DFT results

Calculations on Ag3Al (P-6m2) with r2SCAN (remark: doubtful) yield a Fermi-surface average of vF of 11.88 10⁵ m/s. Calculations on a free-standing 2D crystal of ordered HfS0.5Se1.5 (P21/m) (1L) with rVV10 yield a valence band maximum below the vacuum level of 5.8 eV. With vdW-DF-cx, we obtain for Cs2HfBr5I (I4mm) an E_form of -2.0 eV per atom. Calculations on ZrWN2 (P-6) with LAK (remark: doubtful: it includes the strain energy of another functional's geometry) yield an E_form of -1.0 eV per atom. With HSE06, we obtain for CoFe3Ni8 (Fmmm) an electronic DOS in a window of about ±0.4 eV centered on the Fermi energy of 0.288 states/eV per atom, a degree of spin polarisation around EF of -24.14 % and a largest atomic spin magnetic moment of 3.412 μB. Calculations on ordered InP0.4As0.6(100) surface (I-4m2) (film thickness 8.5 Å) with r2SCAN yield a valence band maximum below the vacuum level of 5.2 eV. Calculations on InBi (indium bismuthide) (I4/m) with r2SCAN yield an atomic volume of 30 Å3/atom. In the lab, InBi (P4/nmm) shows a volume of 29.88 Å³/atom (diffraction). With MS0, we obtain for MgTiPd (P4/nmm) (remark: doubtful) an electronic DOS in a window of about ±0.4 eV centered on the Fermi energy of 0.517 states/eV per atom. With r2SCAN, we obtain for a free-standing 2D crystal of MgMn2Cl6 (C2/m) (2-layer) (remark: not the ground state) a valence band maximum below the vacuum level of 6.9 eV. Calculations on Cs2TcBr6 (Fm-3m) with mBEEF yield an atomic volume of 37 Å3/atom. Calculations on neutral Ga_Ni (site 1 of 3) in Y2Ni4Ga3Si (P-4m2) (30 atoms per supercell) with r2SCAN yield an average outward breathing displacement of the defect's nearest neighbours of 0.109 Å and a maximum atomic displacement in the host lattice of 0.120 Å. Calculations on CaRh2GeP(100) surface (I4mm) (film thickness 10.1 Å) with PBEsol yield a calculated band gap Eg of 0.0 eV. Calculations on Fe_Sn in Zn2SnSiN4 (I-4) (1 in every 5 substituted) with r2SCAN yield a total spin magnetic moment of the cell of 4 μB and a largest atomic spin magnetic moment of 3.322 μB. Calculations on Ba_Nb in Nb (niobium metal) (12.5% Ba substitution) with r2SCAN+SOC yield an electronic DOS in a window of about ±0.4 eV centered on the Fermi energy of 1.183 states/eV per atom. With N12, we obtain for La3Cu4P4O2(101) surface (I4/mmm) (film thickness 7.9 Å) (remark: doubtful: it includes the strain energy of another functional's geometry) a surface energy σ of 1.0 J/m^2. With PBEsol, we obtain for a neutral Mo-on-Zr antisite (3-fold site) in ZrMoCN (P3) (36-atom cell, from the pure elements) an E_form of 0.9 eV.